DFT results

B2CoFeNi2 (Fmm2, No. 42), uniaxial [010] strain of +1.2%; SevenNet-l3i5 (machine-learned potential); volume 8.9 Å³/atom
Mo3S3Se5W (P3m1, No. 156), biaxially strained by -1.5% in the (0001) plane; PBE+D3(BJ); volume 18.3 Å³/atom
FePt2Ni (P4/mmm), +2% biaxial strain in the (110) plane; MACE-MPA-0 (machine-learned potential); volume 14.1 Å³/atom
SiO2 (P6222); DFT (PBE); volume 14.0 Å³/atom [lab value: volume 13.23 Å³/atom (diffraction)]
As2MgSi (P3m1, No. 156); PET-OMAD-S (machine-learned potential); volume 23.9 Å³/atom
KLaO3Pd (C2/m, No. 12), biaxially strained by -0.8% in the (010) plane; DFT (PBE); volume 16.3 Å³/atom [lab value: unstrained KLaO3Pd (C2/m): volume 15.97 Å³/atom (294 K, diffraction)]
B2Cr5Si (I4/mcm, No. 140); DFT (r2SCAN); volume 9.9 Å³/atom
GaBNP (P3m1); DFT (PBEsol); volume 11.7 Å³/atom
β-BrCu (P6_3mc, No. 186); DFT (r2SCAN); volume 22.6 Å³/atom [lab value: volume 23.77 Å³/atom (diffraction)]
NiAs-type MoN (P6_3/mmc, No. 194), biaxially strained by -2.25% in the (11-20) plane; CHGNet 0.3.0 (machine-learned potential); volume 10.1 Å³/atom [lab value: unstrained MoN (P63mc): volume 10.01 Å³/atom (diffraction)]
F6MgPb (P4/mmm, No. 123), 1.5 GPa; MACE-MPA-0 (machine-learned potential); volume 18.3 Å³/atom [lab value: F6MgPb (R-3) at ambient pressure: volume 13.88 Å³/atom (diffraction)]
SeTeV2 (C2/m, No. 12); MACE-MPA-0 (machine-learned potential); volume 18.9 Å³/atom
Co6NiPt (P4/mmm, No. 123); DFT (PBEsol); volume 11.0 Å³/atom
MnNaO2 (P-1, No. 2), biaxially strained by -3% in the (001) plane; MACE-MPA-0+D3(BJ) (machine-learned potential); volume 10.6 Å³/atom [lab value: unstrained MnNaO2 (C2/m): volume 10.70 Å³/atom (diffraction)]
As5Ga4In2Sb (P3m1, No. 156), uniaxial [11-20] strain of -2%; DFT (PBEsol); volume 25.4 Å³/atom
CuCoNi2Al4 (Pmmm), -2% uniaxial strain along [010]; PET-OMat-S (machine-learned potential); volume 12.2 Å³/atom
AlInP2 (P3m1, No. 156); MACE-MPA-0 (machine-learned potential); volume 23.5 Å³/atom
Al2BaBi2O12Pb3 (I4mm, No. 107); DFT (PBE); volume 14.2 Å³/atom
Al4SSe2Te (P3m1, No. 156); PBE+D3(BJ); volume 25.1 Å³/atom
CMoNTi (P3m1, No. 156); SevenNet-l3i5 (machine-learned potential); volume 10.4 Å³/atom
MoS2Se2W (P3m1, No. 156), biaxially strained by -0.75% in the (0001) plane; PET-MAD-S 1.6+D3(BJ) (machine-learned potential); volume 19.0 Å³/atom
GaIn2Sb3 (P3m1); RPBE; volume 36.0 Å³/atom
B2 AlPd; PET-OMAD-S (machine-learned potential); volume 14.1 Å³/atom
AlCMnV (P-3m1, No. 164), P3m1 ordering, 0% unlike pairs; DFT (PBE); volume 11.7 Å³/atom
B2NP (P-6m2, No. 187); DFT-LDA; volume 11.9 Å³/atom
Ba2Ni5Ge4 (C2/m), -0.8% biaxial strain in the (010) plane; PET-OMat-S (machine-learned potential); volume 19.2 Å³/atom
BiAlO3 (Pmm2); DFT (PBE); volume 12.9 Å³/atom
AsGa3O12P2 (C2, No. 5), biaxially strained by -0.8% in the (100) plane; DFT (PBEsol); volume 13.1 Å³/atom
AlCZr2 MAX phase (P6_3/mmc, No. 194), 3 GPa; DFT (r2SCAN); volume 17.0 Å³/atom
wurtzite BeTe; DFT-LDA; volume 21.4 Å³/atom
rhombohedral AgO3Ta (R3c, No. 161); DFT (PBE); volume 12.5 Å³/atom [lab value: volume 12.10 Å³/atom (diffraction)]
YNbO4 (I41md); DFT (PBE); volume 13.4 Å³/atom [lab value: YNbO4 (C2/c): volume 12.22 Å³/atom (diffraction)]